crystal  space group  method  shear modulus [GPa]  Young's modulus [GPa]  observed
FeNi$_{2}$O$_{4}$  #227  r²SCAN  60  163  -
C$_{3}$LuPbTaZr$_{2}$  #186  r²SCAN  103  254  -
O$_{7}$SbSc$_{2}$Y  #63  r²SCAN  106  268  -
N$_{2}$O$_{6}$Sr  #205  r²SCAN  14  37  shear modulus = 13.8 GPa (298 K, Hill average of single-crystal elastic constants), Young's modulus = 36 GPa (298 K, Hill average of single-crystal elastic constants)
Al$_{2}$C$_{3}$Cd$_{4}$Nb$_{4}$Ti$_{2}$  #164  r²SCAN+rVV10  81  203  -
Ge$_{2}$O$_{10}$Zr$_{3}$  #88  r²SCAN  83  220  -
Co$_{3}$Ga$_{2}$Mn$_{3}$  #47  r²SCAN  58  146  -
Sm2Zr2O5SeS  I4mm  r²SCAN  53  140  -
AsMn  #129  r²SCAN  10  25  -
Pt3AsTe5  P31m  r²SCAN  29  73  -
Ba$_{4}$O$_{5}$Zn  #44  r²SCAN  31  82  -
C$_{4}$Hf$_{3}$Nb  #221  r²SCAN  207  493  -
GaO$_{3}$Sc  #194  r²SCAN  93  242  -
ScTe$_{4}$Zr  #10  r²SCAN+rVV10  15  38  -
ordered Hf$_{0.2}$Ti$_{0.8}$N  #87  r²SCAN  180  447  Hf0.2Ti0.8N (alloy, Fm-3m): Young's modulus = 447 GPa (film, Berkovich nanoindentation)
AgGa$_{2}$LiO$_{4}$  #7  r²SCAN  35  93  -
Sb$_{3}$SrTh$_{5}$  #139  r²SCAN+rVV10  33  86  -
AsCdRb  #194  r²SCAN  19  46  -
C$_{4}$O$_{2}$Ti$_{5}$  #12  r²SCAN  150  369  -
CsF$_{3}$In  #225  r²SCAN  13  34  -
Na2SrGeSb2(PO4)6  C2/c  r²SCAN  39  96  -
AcAs$_{2}$Ni$_{2}$  #62  GGA-PBEsol  51  133  -
LiSe$_{4}$TmZr  #91  r²SCAN+rVV10  20  54  -
BiNb2S4  R-3m  r²SCAN+rVV10  26  70  -